Calculated properties

When InN (P63mc) is measured, the volume is 15.39 Å³/atom (diffraction). When indium mononitride is calculated with GFN1-xTB (tight binding), the average volume per atom is 17.4 Å^3/atom.
We ran GGA-PBEsol on dialuminum tritelluride (R3) and found that its average volume per atom is 31.0 Å^3/atom.